Computed values

At the r²SCAN level, In2O3 (space group Pbcn) (+3% biaxial strain in the (010) plane, other dimensions held) (remark: without LO-TO splitting) shows a top optical phonon of 563 cm⁻¹. In experiments on unstrained In2O3 (cubic bixbyite, Ia-3), the highest zone-centre phonon is 636.2 cm⁻¹ (single crystal, 10 K, Raman spectroscopy). At the PET-MAD-S 1.6 (machine-learned potential) level, CaMgC4 (calcium magnesium carbide) (space group Cmmm, No. 65) (remark: without LO-TO splitting) shows a top optical phonon of 1972 cm⁻¹. At the MACE-MPA-0 (machine-learned potential) level, Pt2AuZn3 intermetallic (space group P4/mmm, No. 123) (at 1.5 GPa) (remark: without LO-TO splitting) shows a top optical phonon of 185 cm⁻¹. At the PET-OMat-S (machine-learned potential) level, W2MoC3 (tungsten molybdenum carbide) (space group Cm, No. 8) (remark: without LO-TO splitting) shows a top optical phonon of 675 cm⁻¹. According to r²SCAN, Au2TiSe3 (space group Imm2) (remark: without LO-TO splitting) has a top optical phonon of 331 cm⁻¹. At the r²SCAN level, BaYTe2F (space group P4/mmm) (remark: without LO-TO splitting) shows a top optical phonon of 383 cm⁻¹. According to MACE-MPA-0 (machine-learned potential), Mn2Hg2SeTe3 (space group P3m1) (remark: not the ground state; without LO-TO splitting) has a top optical phonon of 172 cm⁻¹. According to HSE06, HfZrMoCu intermetallic (space group F-43m, No. 216) (on the lattice of HfZrMoIr) (remark: without LO-TO splitting) has a top optical phonon of 196 cm⁻¹. At the MACE-MPA-0 (machine-learned potential) level, Al2In3As3Sb2 (space group R3m, No. 160) (+1.5% biaxial strain in the (10-10) plane) (remark: without LO-TO splitting) shows a top optical phonon of 316 cm⁻¹. At the vdW-DF level, Pb3HgS4 (lead mercury sulfide) (space group P4/mmm, No. 123) (remark: without LO-TO splitting) shows a top optical phonon of 248 cm⁻¹. At the GGA-PBEsol level, Sr4Zn intermetallic (space group I4/mmm, No. 139) (remark: without LO-TO splitting) shows a top optical phonon of 113 cm⁻¹. At the rVV10 level, H2As2ZrO6 (space group P-3m1, No. 164) (remark: without LO-TO splitting) shows a top optical phonon of 2186 cm⁻¹. According to r²SCAN, Sc4GeSe2Te (space group P2/m) (remark: without LO-TO splitting) has a top optical phonon of 252 cm⁻¹. According to GGA-PBEsol, MgAs2 (space group I4122) (+5.4% shear strain between [110] and [001]) (remark: without LO-TO splitting) has a top optical phonon of 298 cm⁻¹. According to SevenNet-l3i5 (machine-learned potential), LaAuIn5 intermetallic (space group P4/mmm, No. 123) (remark: without LO-TO splitting) has a top optical phonon of 112 cm⁻¹. According to MACE-MPA-0 (machine-learned potential), Pd7Cd (space group Fm-3m) (remark: without LO-TO splitting) has a top optical phonon of 202 cm⁻¹. At the r²SCAN level, antifluorite dilithium telluride (-1.5% biaxial strain in the (001) plane) (remark: without LO-TO splitting) shows a top optical phonon of 314 cm⁻¹. According to GFN1-xTB (tight binding), carborundum (space group P3m1, No. 156) (remark: without LO-TO splitting) has a top optical phonon of 765 cm⁻¹. In experiments on SiC (3-layer polytype, F-43m), the highest zone-centre phonon is 795 cm⁻¹ (Raman). At the PET-OMat-S (machine-learned potential) level, Ba3Fe2PbO9 (barium iron lead oxide) (space group P-3m1, No. 164) (remark: not the ground state; without LO-TO splitting) shows a top optical phonon of 582 cm⁻¹. At the HISS level, zincblende copper monoxide (+2.4% uniaxial strain along [110], other dimensions held) (remark: doubtful: the cells may differ in a second way, such as a distortion that only some of them made, so their differences needn't come from the stated change; without LO-TO splitting) shows a top optical phonon of 293 cm⁻¹. As measured, unstrained CuO (monoclinic (tenorite), C2/c) has a highest zone-centre phonon of 625 cm⁻¹ (powder, 300 K, Raman spectroscopy). At the r²SCAN level, Sr4Te3 (strontium telluride) (space group R-3m, No. 166) (+2% uniaxial strain along [11-20], other dimensions held) (remark: without LO-TO splitting) shows a top optical phonon of 147 cm⁻¹. At the r²SCAN level, Ba2SeH2 (space group P-3m1) (at 8 GPa) (remark: without LO-TO splitting) shows a top optical phonon of 881 cm⁻¹. According to PET-OMat-S (machine-learned potential), MgCd3Te4 (space group Pmm2) (remark: without LO-TO splitting) has a top optical phonon of 242 cm⁻¹. According to GGA-PBEsol, Rb2AsOF5 (space group I4mm, No. 107) (-0.5% biaxial strain in the (110) plane) (remark: without LO-TO splitting) has a top optical phonon of 847 cm⁻¹.